First-principles data

TiCu<sub>4</sub>S<sub>4</sub> (I-42m, No. 121) was studied in r²SCAN+rVV10, where its theoretical density equals 4.68 g/cc, its energy above the convex hull of competing phases equals -39 meV/atom and its cohesive energy equals 4.47 eV/atom.
Within r²SCAN+rVV10, Al<sub>2</sub>ZnTe<sub>4</sub> (P-4m2, No. 115) is found to have a volume of 31.4 Å^3/atom.
Within r2SCAN meta-GGA, Np3Ir2Ga9 (Imm2) is found to have a volume of 18.8 Å^3/atom.
Within the Wannier-Mott model (on r²SCAN's masses and permittivity), 2H beta-GaSe is found to have an exciton binding energy in the hydrogenic Wannier model of 0.028 eV and an exciton radius in the hydrogenic Wannier-Mott model of 37.6 Å.
Ba3(AsO4)2 (R-3m) was studied in HSE06 hybrid DFT, where its calculated E<sub>g</sub>^dir equals 6.49 eV.
TcCo<sub>2</sub>KS<sub>4</sub> (Cm, No. 8) was studied in r²SCAN+rVV10, where its theoretical density equals 3.38 g/cc, its cohesive energy equals 4.37 eV/atom and its density of states at the Fermi level equals 0.186 per eV per atom.
Within r2SCAN meta-GGA, ScCu<sub>3</sub>S<sub>4</sub> (R3m, No. 160) is found to have a theoretical density of 4.37 g/cc, a cohesive energy of 4.21 eV/atom and a density of states at the Fermi level of 0.413 per eV per atom.
Within r2SCAN meta-GGA, ThPbO<sub>3</sub> (P4/nmm, No. 129) is found to have an enthalpy of formation of -2.99 eV/atom.
Within r2SCAN meta-GGA, PaCuSi (P63/mmc) is found to have a calculated band gap of 0.00 eV.
cubic MnKCl<sub>3</sub> was studied in r²SCAN+U fit to orders, Monte Carlo, where its T_N (fit to magnetic configurations) equals 107 K. In the lab, MnKCl3 (phase not stated) shows a Néel temperature of 100 K (magnetic resonance).
LuCuAs2 (P4/nmm) was studied in r²SCAN+rVV10, where its enthalpy of formation equals -0.87 eV/atom.
Within r2SCAN meta-GGA, Ti6MoIr (Pmmn) is found to have a magnetic moment per atom of 0.00 μ_B/atom.
LaIr3Ga2 (P6/mmm) was studied in r2SCAN meta-GGA, where its volume equals 17.7 Å^3/atom.
Rb<sub>2</sub>CsAs (P6<sub>3</sub>mc, No. 186) was studied in r²SCAN+rVV10, where its enthalpy of formation equals -0.43 eV/atom.
Within r²SCAN+U, Ni<sub>2</sub>NaSbO<sub>6</sub> (P312, No. 149) is found to have an enthalpy of formation of -1.36 eV/atom.
PbSe (P4/m, No. 83) was studied in r²SCAN+rVV10, where its magnetic moment per atom equals 0.00 μ_B/atom.
ScHCl<sub>2</sub> (C2/m, No. 12) was studied in HSE06 hybrid DFT, where its calculated band gap equals 4.33 eV.
SnAgLu (P-62m, No. 189) was studied in r2SCAN meta-GGA, where its theoretical density equals 9.87 g/cc, its cohesive energy equals 4.02 eV/atom and its density of states at the Fermi level equals 0.13 per eV per atom.
ordered WSe<sub>1.5</sub>S<sub>0.5</sub> (R3m, No. 160) was studied in r²SCAN+rVV10, where its calculated band gap equals 1.14 eV.
double perovskite CrCa<sub>2</sub>SbO<sub>6</sub> was studied in r²SCAN+U+rVV10, where its largest atomic magnetic moment equals 2.43 μB, its spontaneous magnetization equals 0.31 T and its lowest energy among non-FM spin configurations, referenced to FM equals 2 meV per magnetic atom. Experiment gives it an ordered moment of 2.6 μB (for Cr, low-temperature neutron powder diffraction) and a saturation moment per atom of 0.236 μB (powder, 5 K, magnetometry).
CuAgSiS<sub>3</sub> (Cc, No. 9) was studied in r²SCANh, where its volume equals 19.3 Å^3/atom.
Within DFT (PBE), AlCr<sub>2</sub>B<sub>2</sub> (Pmmn, No. 59) is found to have a magnetic moment per atom of 0.00 μ_B/atom.
Within r2SCAN meta-GGA, BiNaCs<sub>2</sub>I<sub>6</sub> (I4/m, No. 87) is found to have a magnetic moment per atom of 0.00 μ_B/atom.
AgF2 (Pna21) was studied in r2SCAN meta-GGA, where its volume equals 14.1 Å^3/atom. When AgF2 (Pbca) is measured, the volume is 13.59 Å³/atom (diffraction).